Simulation summary

Q: What does DFT (LDA) give for InGa3P4 [#156]?
A: The atomic volume is 21 Å^3/atom.

Q: What does SevenNet-0 (machine-learned potential) give for Zn2CdGe3As6 [#5]?
A: The atomic volume is 24 Å^3/atom.

When TaC (Fm-3m) is measured, the volume is 11.04 Å³/atom (diffraction).
Task: estimate the r2SCAN-L result for rocksalt tantalum carbide.
Answer: atomic volume 11 Å^3/atom

When Bi2Se2Te (R-3m) at ambient pressure is measured, the volume is 29.43 Å³/atom (diffraction).
Q: What does r2SCAN+D3(BJ) give for skippenite (Bi2Se2Te) [R-3m] (at 3 GPa)?
A: The atomic volume is 29 Å^3/atom.

Q: What does MACE-MPA-0 (machine-learned potential) give for CrGe4 [#229]?
A: The atomic volume is 17 Å^3/atom.

Q: What does DFT-r2SCAN give for ZrCoPtZn [F-43m]?
A: The atomic volume is 15 Å^3/atom.

Task: estimate the SG4 result for NaLi2Zr3Rh3Sn3 [#44].
Answer: atomic volume 17 Å^3/atom

Task: estimate the DFT-HSE06 result for LiCaScF6 [P3].
Answer: atomic volume 11 Å^3/atom

Task: estimate the DFT-r2SCAN result for Cd3SSe2 [#9].
Answer: atomic volume 28 Å^3/atom

When Zr2Co (I4/mcm) is measured, the volume is 18.62 Å³/atom (diffraction).
Task: estimate the EAM (force field) result for Zr2Co [#140] (remark: doubtful: it relaxed to a cell whose proportions differ from the given one's by over 8%).
Answer: atomic volume 18 Å^3/atom

Task: estimate the DFT-PBEsol result for MgIn2SeSTe2 [P1].
Answer: atomic volume 31 Å^3/atom

Task: estimate the DFT (LDA) result for Al8C2S7O [Cm].
Answer: atomic volume 18 Å^3/atom

Q: What does DFT-PBEsol give for CdHg4Se5 [I-4m2]?
A: The atomic volume is 29 Å^3/atom.

In experiments on AuSn4 (Aea2), the volume is 24.84 Å³/atom (diffraction).
Task: estimate the HSE03+SOC result for eta-AuSn4 [#68].
Answer: atomic volume 25 Å^3/atom

Task: estimate the BEEF-vdW result for Ti2AgCu [#99].
Answer: atomic volume 16 Å^3/atom

Task: estimate the DFT-PBEsol result for Zr2WSi6 [#21].
Answer: atomic volume 15 Å^3/atom